Calculated properties

r2SCAN+rVV10 predicts that RhO2 (space group P42/mnm) has a computed bandgap energy of 0.00 eV.
HSE06@PBE gives the (001) surface of alpha-cristobalite SiO2 (space group P41212) (8.8 Å film) a computed bandgap energy of 5.48 eV. As measured, bulk SiO2 (amorphous, fused silica) has a band gap of 9.0 eV (298 K).
DFT-LDA predicts that a sheet of InSe (space group R3m) (3 layers) has a computed bandgap energy of 0.66 eV. As measured, InSe (R3m) has a band gap of 1.39 eV (nanostructure, 7 layers, 300 K, Photoluminescence).
WC predicts that MgZrTiO5 (space group Amm2, #38) has a computed bandgap energy of 3.03 eV.
BLYP gives AuCu4Al5(010) surface (space group Cm, #8) (film 8.2 angstroms in thickness) a computed bandgap energy of 0.00 eV.
WC gives ordered NiSn0.25Si0.75 (space group Pmm2, #25) a computed bandgap energy of 0.00 eV.
WC gives B2NP (space group R3m, #160) a computed bandgap energy of 0.22 eV.
HSE06 hybrid DFT predicts that a two-dimensional crystal of FeC2N2Te2 (space group C2/m, #12) (2-layer stack) (remark: doubtful) has a computed bandgap energy of 2.19 eV.
RPBE predicts that Pb6S5Se(100) surface (space group C2/m, #12) (film 19.2 angstroms in thickness) has a computed bandgap energy of 0.44 eV.
GLLB-SC gives wurtzite GaAs(10-10) surface (film 10.4 angstroms in thickness) a computed bandgap energy of 1.73 eV. In experiments on bulk GaAs (F-43m), the band gap is 1.43 eV (bulk).
HSE06+D4 gives ordered Hg0.8Zn0.2S(11-20) surface (space group R3m, #160) (film 6.2 angstroms in thickness) a computed bandgap energy of 1.90 eV.
DFT-LDA gives a slab model of the (10-10) surface of Ru (~9 Å thick) a computed bandgap energy of 0.00 eV.